Formula & Space group & System & observed & Functional & Remark & Result \\
\hline
lanthanum lithium scandium oxide LaLi$_2$ScO$_4$ & No. 12 & P = 10 GPa & - & DFT (PBEsol) & - & volume 10.9 Å³ per atom \\
Ti$_2$CS$_2$ & No. 139 & - & - & MS2 & - & theoretical band gap 0.00 eV \\
inverse perovskite La$_3$InN & - & (001) biaxial strain, ε = -1.2% & unstrained La3InN (Pm-3m): volume 26.96 Å³/atom (diffraction) & DFT (PBEsol) & - & volume 25.5 Å³ per atom \\
cupric oxide & No. 131 & (001) biaxial strain, ε = +1% & - & r2SCAN meta-GGA & - & density of states within about 0.2 eV of the Fermi level 0.536 states/eV per atom; mean Fermi velocity 3.061 10⁵ m/s \\
antiferrodistortive strontium titanate & - & - & - & DFT (PBE) & doubtful & lowest optical phonon at the zone centre (negative if imaginary) -141.3 cm⁻¹ \\
Al$_4$NPSb$_2$ & No. 160 & - & - & DFT (PBEsol) & - & volume 21.7 Å³ per atom \\
SiC$_3$ & No. 44 & +2% [100] uniaxial strain & - & PW91 & - & theoretical smallest direct gap 1.292 eV \\
InBAl$_2$Sb$_4$ & No. 25 & - & - & PET-OMAD-S (machine-learned potential) & without LO-TO splitting & top optical phonon 511 cm⁻¹ \\
LiNbO3-type nickel titanate & - & - & NiTiO3 (trigonal, R-3): ordered moment 2.2 μB (for Ni, 4.2 K) & r2SCAN meta-GGA & - & largest spin moment on one atom 1.599 μB \\
fluorite calcium fluoride & - & - & smallest direct gap 12.1 eV (far-UV reflectance) & DFT-LDA & - & theoretical smallest direct gap 7.350 eV \\
WMo3S8 & Pmm2 & - & - & PBE+D3(BJ) & - & bulk modulus 63 GPa \\
tantalum telluride Ta$_2$Te$_5$ & No. 139 & - & - & DFT-LDA & - & density of states within about 0.2 eV of the Fermi level 0.632 states/eV per atom \\
indium sodium oxide InNaO & No. 123 & (001) biaxial strain, ε = +2.4% & - & r2SCAN meta-GGA & - & density of states within about 0.2 eV of the Fermi level 0.205 states/eV per atom; mean Fermi velocity 5.874 10⁵ m/s \\
SnGe$_5$N$_8$ & No. 216 & - & - & PET-MAD-S 1.6 (machine-learned potential) & - & energy of formation -0.02 eV per atom \\
silver plumbite & No. 15 & uniaxial ε_[100] = -3%, ε$_⊥$ = 0 & - & WC & - & energy relative to the unstrained cell 4.327 meV/atom; uniaxial stress, positive in tension -2.765 GPa \\
beta-tin selenide & - & +1.6% [001] uniaxial strain & unstrained SnSe (orthorhombic, Pnma): density 6.18 g/cm³ & rev-vdW-DF2 & - & lattice constant a 4.230 Å; lattice constant b 11.74 Å; lattice constant c 4.342 Å; density 6.089 g/cm³; mean distance to the nearest neighbour 2.739 Å; shortest distance from Sn to its first shell of neighbours 2.739 Å \\